DFT results

1. KSbSeTe (R3m): MS2 calculated band gap 0.93 eV
2. RbKAg₂Cl₆ (rubidium potassium silver chloride) (P1̄), at 8 GPa: revPBE0 calculated smallest direct gap 0.626 eV
3. GaInPAs (Pmm2): WC volume 24.0 Å³ per atom
4. GaAl₅P₄As₂ (Cm), +2% (001) biaxial strain: r2SCAN meta-GGA volume 21.7 Å³ per atom
5. Sr₂Cu₂BiSb (strontium copper bismuth antimonide) (P4̄m2): HISS+SOC volume 26.7 Å³ per atom
6. Y-Ni-Hg compound Y₃Ni₂Hg₃ (P6̄2m): OFR2 density of states within about 0.2 eV of the Fermi level 0.664 states/eV per atom
7. 3R-silver indium oxide, -3% (112̄0) biaxial strain: DFT (PBEsol) mean electron mass 0.35 electron masses
8. GaIn4AsBi4 (R3m): PET-OMat-S (machine-learned potential) elastic constant C44 12.98 GPa, Poisson's ratio (Hill average) 0.311, longitudinal speed of sound in a polycrystal 2.799 km/s, transverse speed of sound in a polycrystal 1.467 km/s, elastic Debye temperature 146.6 K
9. cubic perovskite SrNbO₃ (Pm3̄m): HSE06 hybrid DFT volume 13.0 Å³ per atom [measured: SrNbO3 (Pnma): volume = 13.07 Å³/atom (diffraction)]
10. CsCoC₄O₄ (I4̄): DFT-LDA volume 16.1 Å³ per atom
11. Ta-Ni-Al compound TaNi₄Al₅ (P4/mmm), +1.5% (001) biaxial strain: DFT (PBEsol) density of states within about 0.2 eV of the Fermi level 0.407 states/eV per atom, mean in-plane stress, positive in tension 3.027 GPa
12. Sc₃TiSn₂N₂ (scandium titanium tin nitride) (P3m1): rev-vdW-DF2 density of states within about 0.2 eV of the Fermi level 0.408 states/eV per atom
13. Ba-Pt-Cu compound BaPt₃Cu₂ (P6/mmm), uniaxial [0001] strain of -1.2%: mBEEF density of states within about 0.2 eV of the Fermi level 0.540 states/eV per atom
14. Cu-Zn compound CuZn₇ (Fm3̄m): SevenNet-0 (machine-learned potential) lowest optical phonon at the zone centre (negative if imaginary) 60.61 cm⁻¹
15. Ba-Ir-Cu-Ga compound Ba₂IrCuGa₄ (Amm2): PET-MAD-S 1.6 (machine-learned potential) lowest optical phonon at the zone centre (negative if imaginary) 53.62 cm⁻¹
16. Ni₂V₂Si₃Ge (P4mm): HSE06 hybrid DFT calculated band gap 0.00 eV
17. NpO2F2 (R-3m), +2% uniaxial strain along [11-20]: rVV10 net moment 0.20 μB per atom
18. Rb₄In₄As₃P (P1): HSE06 hybrid DFT mean electron mass 0.22 electron masses
19. Y₃AlTe₆ (yttrium aluminum telluride) (R3̄), constrained to the Sc₃AlTe₆ lattice: DFT (PBEsol) calculated band gap 0.00 eV
20. Y-Co-Hg compound Y₅CoHg₄ (P4/mmm), at 0.5 GPa: r2SCAN meta-GGA lattice constant a 3.613 Å, lattice constant c 18.50 Å, density 8.979 g/cm³, mean distance to the nearest neighbour 3.136 Å, shortest distance from Hg to its first shell of neighbours 3.173 Å, longest distance from Hg to its first shell of neighbours 3.830 Å
21. MgMoF6 (P-31c), -0.8% biaxial strain in the (0001) plane: HSE12s largest spin moment on one atom 1.315 μB
22. Mn-Fe-Al compound Mn₄Fe₃Al (Immm): MVS net moment 2.23 μB per atom
23. C₁₀H₁₂N₂ (P2₁/c), at 2 GPa: r²SCAN+D3(BJ) mean electron mass 1.20 electron masses
24. C₇H₇ClO₄ (P1̄), at 2 GPa: rVV10 volume 9.1 Å³ per atom [measured: C7H7ClO4 (P-1) at ambient pressure: volume = 10.36 Å³/atom (120 K, diffraction)]
25. Gd₂Cu₂S₅ (gadolinium copper sulfide) (P4₂/m): HSE06 hybrid DFT volume 20.8 Å³ per atom
26. ordered V₃Te₀.₅Se₀.₅ (P3̄): DFT (PBEsol) energy of formation -0.27 eV per atom
27. Sc2O3 (Pbca), +1.2% biaxial strain in the (100) plane: GW (G0W0 from r²SCAN) calculated smallest direct gap 6.356 eV [measured: unstrained Sc2O3 (Ia-3): band gap = 6.0 eV (approximate)]
28. Sc₆SnGeS₄ (C2/m), uniaxial [010] strain of +1%: SevenNet-0 (machine-learned potential) volume 19.8 Å³ per atom
29. Mn-Fe-Co-Ni compound MnFe₂CoNi (Fmm2), uniaxial [010] strain of +1%: r2SCAN meta-GGA net moment 1.75 μB per atom
30. WTi₃O₈ (tungsten titanium oxide) (Immm), +1.2% (001) biaxial strain: r2SCAN meta-GGA longest distance from W to its first shell of neighbours 1.993 Å, strain normal to the (001) plane -0.605 %
31. Sr-Zn-In-Ga compound Sr₂Zn₂InGa₅ (C2): DFT (PBEsol) volume 20.9 Å³ per atom
32. BaFe₄O₇ (barium iron oxide) (P6₃/m), uniaxial [11̄00] strain of +2.25%: DFT (PBEsol) (remark: not the ground state) density of states within about 0.4 eV of the Fermi level 0.709 states/eV per atom, spin polarisation near the Fermi level -56.69 %, largest spin moment on one atom 3.385 μB